When TlBr [P-6m2] is calculated with DFT (PBE), the cell volume per atom is 53.1 Å^3/atom. In experiments on TlBr (Pm-3m), the volume is 31.52 Å³/atom (diffraction). When Na2SO4 [I-42m] is calculated with hybrid DFT (HSE06), the E_f is -1.87 eV per atom. Experiment gives Na2SO4 (thenardite, Fddd) a formation enthalpy of -1387 kJ/mol. We ran DFT (PBE) on YFe2Co2 [I4/mmm] and found that its density is 7.00 g/cm3, its E_hull (compound itself excluded from the hull) is 46 meV/atom, its atomization energy per atom is 4.89 eV per atom and its N(EF) is 0.70 per eV per atom. We ran r2SCAN+U+rVV10 on MnF3 [C2/c] and found that its density is 3.87 g/cm3 and its E_hull (compound itself excluded from the hull) is -104 meV/atom. Experiment gives it a density of 3.701 g/cm³ (monoclinic, VF3 type, powder, 291 K, X-ray diffraction). We ran G₀W₀@r2SCAN on GeSiH2Cl6 [Pmn21] (start: r²SCAN) and found that its G0W0-corrected r2SCAN minimum direct band gap is 8.58 eV and its lowest direct bandgap relative to the fundamental bandgap (one-shot GW from r2SCAN) is 0.09 eV. When Rb2CrTiCl6 [C2/m] (transition: Néel) is calculated with r2SCAN+U+rVV10 fit to orders, the Weiss constant from a fit to ordered spin states is -342 K. We ran r2SCAN+D4 on Bi2O2Te [I4/mmm] and found that its net magnetization is 0.00 Bohr magnetons per atom. When Cs2SbBr2Cl4 [P4/mmm] is calculated with hybrid DFT (HSE06), the computed bandgap is 0.00 eV.